DFT results

Q: What does DFT (PBEsol) give for Na2HCl (space group R-3m) (under -0.8% of biaxial strain in the (0001) plane ({111} on the underlying cubic axes))?
A: The computed largest Eg near the Fermi energy is 3.921 eV and the computed energy of the lowest unoccupied state relative to the highest occupied state is 3.921 eV.

Q: What does hybrid DFT (HSE06) give for TiSn2S2Se4 (space group P3m1)?
A: The computed largest Eg near the Fermi energy is 0.501 eV and the computed energy of the lowest unoccupied state relative to the highest occupied state is 0.501 eV.

As measured, undoped SrTe (Fm-3m) has a smallest direct gap of 3.6 eV (optical spectroscopy).
Task: estimate the B3LYP result for Te-site Sb in rock-salt SrTe (space group Fm-3m) (sublattice concentration 1/16).
Answer: computed largest Eg near the Fermi energy 1.700 eV, computed energy of the lowest unoccupied state relative to the highest occupied state 0.835 eV, net spin magnetic moment per cell 1 Bohr magnetons and largest local spin magnetic moment μ_spin 0.269 Bohr magnetons

As measured, WSSe (P3m1) has an optical gap of 1.89 eV (film, 1 layer, 4 K, reflectance contrast and photoluminescence).
Q: What does HSE06@PBE give for neutral S on the Se site (site 1 of 4) in WSSe (space group Cm) (24-site supercell) (remark: doubtful: the step to a band edge, which was taken from another method's bands, may not hold here)?
A: The computed largest Eg near the Fermi energy is 1.339 eV and the computed energy of the lowest unoccupied state relative to the highest occupied state is 1.339 eV.

Q: What does TPSS give for Pb3ZrTi2O9 (space group P4mm)?
A: The computed largest Eg near the Fermi energy is 1.898 eV and the computed energy of the lowest unoccupied state relative to the highest occupied state is 1.898 eV.

Task: estimate the DFT (PBEsol) result for S-site As (site 2 of 3) in SrCa4S5 (space group R-3m) (sublattice concentration 1/15).
Answer: computed largest Eg near the Fermi energy 1.552 eV and computed energy of the lowest unoccupied state relative to the highest occupied state 0.000 eV

Task: estimate the DFT (r2SCAN) result for a neutral Ge vacancy in GeSiO4 (space group Cmmm) (24-atom cell).
Answer: computed largest Eg near the Fermi energy 3.251 eV and computed energy of the lowest unoccupied state relative to the highest occupied state 0.000 eV

Experiment gives HfNCl (R-3m) a band gap of 3.5 eV (β, indirect, approximate).
Task: estimate the DFT (LDA) result for SmSI-type HfNCl.
Answer: computed largest Eg near the Fermi energy 2.018 eV and computed energy of the lowest unoccupied state relative to the highest occupied state 2.018 eV

As measured, Ga4As3P (alloy, F-43m) has a band gap of 1.72 eV (film, photoluminescence).
Task: estimate the HSE06@PBE result for Ga4As3P (space group P-43m).
Answer: computed largest Eg near the Fermi energy 1.592 eV and computed energy of the lowest unoccupied state relative to the highest occupied state 1.592 eV

Q: What does DFT (PBEsol) give for Mg2ZnSTe2 (space group P3m1)?
A: The computed largest Eg near the Fermi energy is 0.543 eV and the computed energy of the lowest unoccupied state relative to the highest occupied state is 0.543 eV.

Q: What does PBE+D3(BJ) give for In-site Zn (site 3 of 4) in In4Se3S (space group P3m1) (sublattice concentration 1/16) (remark: doubtful: the moment doesn't fit the electron count, so bands are partly filled on this k-mesh)?
A: The computed largest Eg near the Fermi energy is 0.208 eV and the computed energy of the lowest unoccupied state relative to the highest occupied state is 0.000 eV.

Q: What does HSE06@PBE give for Mg4Se3Te (space group Cm)?
A: The computed largest Eg near the Fermi energy is 2.810 eV and the computed energy of the lowest unoccupied state relative to the highest occupied state is 2.810 eV.